DFT results

formula; symmetry; system; theory; remark; result; expt.
KEuHfCrO6; #216; -; DFT (PBEsol); -; largest single-site spin moment (m_max) 6.468 μ_B; -
Cd3HgS3Se; #156; shear strain of +2.4% between the [1-100] and [11-20] directions; DFT (PBE); -; "mean nearest-neighbour distance 2.592 angstrom; shortest Se–neighbor distance in the first coordination shell 2.668 angstrom; distance from selenium to the furthest atom in its first coordination sphere 2.694 angstrom"; -
LiHgP; #216; -; hybrid DFT (HSE06); -; calculated energy gap 0.00 eV; -
HfScN2; #129; -; DFT (PBE); -; cell volume per atom 11.6 Å³/atom; -
hexagonal close-packed Ir; -; -; PW91; -; cell volume per atom 14.6 Å³/atom; Ir (Fm-3m): volume = 14.15 Å³/atom (diffraction)
Zn3S2Te; P3m1; -; DFT (r2SCAN); without LO-TO splitting; highest optical phonon frequency at Γ 331 cm⁻¹; -
w-BN; P63mc; -; rev-vdW-DF2; -; relative energy E_rel (reference: P63/mmc structure) 11.60 meV per atom; -
La2CoCuSb4; #115; -; DFT (PBE); -; cell volume per atom 24.9 Å³/atom; -
WMoS2Se2; #8; uniaxial strain ∥ [001]: +1.2%; PBE+D3(BJ); -; "a-axis lattice constant 12.53 angstrom; cell length b 3.209 angstrom; lattice parameter c 11.27 angstrom; density 7.450 g/cc; mean nearest-neighbour distance 2.447 angstrom; shortest W–neighbor distance in the first coordination shell 2.403 angstrom"; -
CaRuO3; #74; -; DFT (PBE); -; "D(E) averaged from about 0.4 eV below to about 0.4 eV above EF 0.525 states/eV per atom; spin polarization around the Fermi energy -31.92 %; largest single-site spin moment (m_max) 1.237 μ_B"; -
WN; #186; uniaxial [0001] strain of +2%, laterally clamped; DFT-LDA; -; D(E) averaged from about 0.4 eV below to about 0.4 eV above EF 0.415 states/eV per atom; -
Nb2W2S7Se; Pm; -3.6% uniaxial strain along [100]; PBE+D3(BJ); -; cell volume per atom 17.9 Å³/atom; -